Cu2Ta3 in I4/mmm
functional: MACE-MPA-0 (machine-learned potential)
atomic volume: 16 Å³/atom

CdO3Si in Pnma
functional: DFT (PBEsol)
atomic volume: 9 Å³/atom
experimental value: CdO3Si (P21/c): volume 12.62 Å³/atom (293 K, diffraction)

C6H4ClNO2 in P1, at p = 4 GPa
functional: r2SCAN+D3(BJ)
atomic volume: 9 Å³/atom
experimental value: C6H4ClNO2 (P1) at ambient pressure: volume 11.08 Å³/atom (90 K, diffraction)

CdHg2Te4Zn in I-4, +0.8% (001) biaxial strain
functional: HSE06 hybrid DFT
atomic volume: 34 Å³/atom

MoN4Nb3 in P-6m2
functional: CHGNet 0.3.0 (machine-learned potential)
atomic volume: 11 Å³/atom

CoSnTa in P-62m
functional: r2SCAN meta-GGA
atomic volume: 16 Å³/atom

CGaTi3 in Pm-3m, +1.5% (001) biaxial strain
functional: DFT (PBEsol)
atomic volume: 14 Å³/atom

Ag2LaY3 in P4/mmm, uniaxial [110] strain of +1.2%
functional: SevenNet-l3i5 (machine-learned potential)
atomic volume: 28 Å³/atom